DFT-HSE06 run on 2H-ScCuO2, +4.5% shear strain between [11-20] and [1-100] finished: calculated smallest direct gap = 3.786 eV, energy relative to the unstrained cell = 6.328 meV/atom, shear stress = 3.485 GPa [lab value: unstrained ScCuO2 (3-layer polytype, R-3m): optical gap = 3.88 eV (powder, UV-vis absorption spectra)]
DFT-r2SCAN run on CdGeCl6 (R-3), on the lattice of CdSnCl6 finished: shear modulus (Hill average) = 12.72 GPa, Young's modulus (Hill average) = 30.95 GPa, elastic constant C11 = 30.42 GPa, elastic constant C12 = 5.35 GPa, elastic constant C13 = 12.65 GPa
DFT-PBEsol run on LaCoIr (Imma), at 10 GPa finished: lowest optical phonon at the zone centre (negative if imaginary) = 71.74 cm⁻¹
DFT-PBEsol run on TiMn2Ga (Fm-3m) (remark: doubtful) finished: elastic constant C12 = 141.4 GPa, elastic constant C44 = 103.1 GPa, largest spin moment on one atom = 1.758 μB, Poisson's ratio (Hill average) = 0.301, longitudinal speed of sound in a polycrystal = 6.247 km/s, transverse speed of sound in a polycrystal = 3.333 km/s
DFT-PBEsol run on TaRh3B (Pm-3m) finished: bulk modulus = 268 GPa
PET-OMAD-S (machine-learned potential) run on beta-tin monosulfide, +3% biaxial strain in the (001) plane, other dimensions held finished: energy relative to the unstrained cell = 10.51 meV/atom, mean in-plane stress, positive in tension = 2.227 GPa
DFT-r2SCAN run on Ti8AgPdZn2 (I4/mmm) finished: lattice constant a = 4.232 Å, lattice constant c = 21.82 Å, density = 6.185 g/cm³, mean distance to the nearest neighbour = 2.774 Å, shortest distance from Ag to its first shell of neighbours = 2.828 Å, longest distance from Ag to its first shell of neighbours = 2.993 Å
DFT-PBEsol run on Cu6AlGaPtO8 (F-43m) finished: magnetic moment = 0.3 μB/atom
DFT-PBEsol run on ordered Cd0.875Hg0.125S0.875Se0.125 (R3m), +2% uniaxial strain along [0001] finished: volume = 25 Å³/atom
vdW-DF-cx run on Y4S3O4 (Amm2), at 3 GPa finished: calculated smallest direct gap = 2.142 eV
PET-OMat-S (machine-learned potential) run on Co2Pt4AuCu (P4mm), +1.5% biaxial strain in the (110) plane finished: volume = 15 Å³/atom
SOGGA11 run on Al5GaNP3As2 (Pm) finished: formation energy = -0.6 eV/atom
DFT-PBEsol run on Ti3NbNi2 (P4/mmm) finished: lowest optical phonon at the zone centre (negative if imaginary) = 96.30 cm⁻¹
DFT (LDA) run on CoGaGe (P4/nmm) finished: calculated band gap = 0.0 eV
HSE06+D3 run on C6H4F8N2O6 (P-1) finished: volume = 11 Å³/atom [lab value: volume = 11.69 Å³/atom (293 K, diffraction)]
DFT-HSE06 run on BeMg3S4 (I-42m) finished: calculated band gap = 4.5 eV
SCAN+rVV10 run on Ir4HgGa3 (P4/mmm) finished: density of states within about 0.2 eV of the Fermi level = 0.368 states/eV per atom
WC run on LaPd6As (P4/mmm) (remark: doubtful: it includes the strain energy of another functional's geometry) finished: formation energy = -0.4 eV/atom
DFT (LDA) run on CuO (cupric oxide) (Cmce) finished: density of states within about 0.4 eV of the Fermi level = 0.728 states/eV per atom
DFT-HSE06 run on Na2O (Fd-3m), +2% biaxial strain in the (111) plane finished: volume = 41 Å³/atom [lab value: unstrained Na2O (Fm-3m): volume = 14.25 Å³/atom (diffraction)]
LDA (VWN) run on Co4Pt3 (I4/mmm) finished: density of states within about 0.2 eV of the Fermi level = 1.039 states/eV per atom, spin polarisation near the Fermi level = -50.09 %, largest spin moment on one atom = 1.820 μB
DFT-PBEsol run on InScGe2O7 (C2), on the lattice of YScGe2O7 finished: calculated band gap = 2.7 eV
optB88-vdW run on ZrNbSi2Bi2 (P4mm) finished: calculated band gap = 0.0 eV
PET-OMat-S (machine-learned potential) run on ordered TiCuGe0.5Si0.5Sb (P-4m2) finished: shear modulus (Hill average) = 37.97 GPa, Young's modulus (Hill average) = 100.7 GPa, elastic constant C11 = 145.2 GPa, elastic constant C12 = 99.73 GPa, elastic constant C13 = 75.51 GPa, elastic constant C33 = 103.1 GPa